DFT results

We ran r²SCAN on Cr3OsTa2 in P6_3/mmc, No. 194 and found that its average volume per atom is 14.2 Å³/atom.
When F7GeIn in P2_1, No. 4 is calculated with r²SCAN, the average volume per atom is 12.2 Å³/atom.
When CsO2Ti in I-42d, No. 122 is calculated with r2SCAN+U, the average volume per atom is 19.1 Å³/atom.
We ran r²SCAN on C4MgN2Ti4V in P-3m1, No. 164 and found that its average volume per atom is 9.8 Å³/atom.
When N8ScTaZr6 in Fm-3m, No. 225 is calculated with PBEsol, the average volume per atom is 11.5 Å³/atom.
When Hf4Sc18Zn41 in P3, No. 143 is calculated with r²SCAN, the average volume per atom is 17.1 Å³/atom.
We ran r2SCAN+rVV10 on NH4C4H4(CH2O2N) in P-1 and found that its average volume per atom is 8.3 Å³/atom.
We ran r2SCAN+U+rVV10 on Co4Mn9O26 in P3c1, No. 158 and found that its average volume per atom is 10.7 Å³/atom.
When NaO12Ti6 in C2/m, No. 12 is calculated with r²SCAN, the average volume per atom is 12.0 Å³/atom.
We ran r2SCAN+rVV10 on BaCu9KP9Sr8 in R3m, No. 160 and found that its average volume per atom is 22.1 Å³/atom.
When AgCu2O4 in C2/m, No. 12 is calculated with r²SCAN, the average volume per atom is 11.6 Å³/atom.
We ran r²SCAN on BCo18Ge17 in Cm, No. 8 and found that its average volume per atom is 13.3 Å³/atom.
We ran r²SCAN on AlNbNi6 in P6_3/mmc, No. 194 and found that its average volume per atom is 11.5 Å³/atom.
When LiVO3 in P-1 is calculated with r2SCAN+U, the average volume per atom is 12.2 Å³/atom.
When Be13C5N2 in C2 is calculated with r²SCAN, the average volume per atom is 6.8 Å³/atom.
When ordered ZrVGe0.75Si0.25 in Pmmn, No. 59 is calculated with r²SCAN, the average volume per atom is 16.8 Å³/atom.
We ran r²SCAN on BrC2Sc2W in P6_3/mmc, No. 194 and found that its average volume per atom is 14.2 Å³/atom.
When Sr4SnO6 in R-3c is calculated with r²SCAN, the average volume per atom is 15.5 Å³/atom.
We ran r²SCAN on ScZrNb18V18C38 in R-3 and found that its average volume per atom is 10.2 Å³/atom.
We ran r2SCAN+rVV10 on Ac5As4In in Cmcm, No. 63 and found that its average volume per atom is 33.7 Å³/atom.
We ran r²SCAN on ScAu2Al in Fm-3m and found that its average volume per atom is 17.6 Å³/atom.
When AlCl8Pa in I-4, No. 82 is calculated with r²SCAN, the average volume per atom is 29.3 Å³/atom.
When ordered Mg0.25Zn0.75Se in P-43m, No. 215 is calculated with r²SCAN, the average volume per atom is 23.6 Å³/atom.
We ran r²SCAN on Al3Cs2Sb2Zr11 in I4/mmm, No. 139 and found that its average volume per atom is 29.5 Å³/atom.
We ran r2SCAN+rVV10 on Sr2Ca3V3O13 in P1 and found that its average volume per atom is 13.9 Å³/atom.
We ran r²SCAN on Ni15Pt8Ta8 in P-4m2, No. 115 (spin polarisation off) and found that its average volume per atom is 13.6 Å³/atom.
Experiment gives TeO3 (R-3c) a volume of 11.27 Å³/atom (diffraction). When tellurium(VI) oxide (TeO3) in Cmcm, No. 63 is calculated with r2SCAN+rVV10, the average volume per atom is 13.2 Å³/atom.
We ran r²SCAN on AlHf3Ni4Sn3Ta in P-42m, No. 111 and found that its average volume per atom is 18.0 Å³/atom.
We ran r²SCAN on AgPdY3 in R3, No. 146 and found that its average volume per atom is 25.6 Å³/atom.
When Al2CuLa2NdO9 in C2/c, No. 15 is calculated with r²SCAN, the average volume per atom is 11.0 Å³/atom.
When Pt3Y5 in I4/mcm, No. 140 is calculated with r²SCAN, the average volume per atom is 24.3 Å³/atom.
We ran r²SCAN on Ag3Bi2K3 in R-3m, No. 166 and found that its average volume per atom is 32.2 Å³/atom.